C16H16Cl4N2O6U (P-1): calculated and measured properties

Volume. Calculations give 11.73 Å³/atom with r2SCAN+rVV10. In the lab it is 12.55 Å³/atom (298 K, diffraction).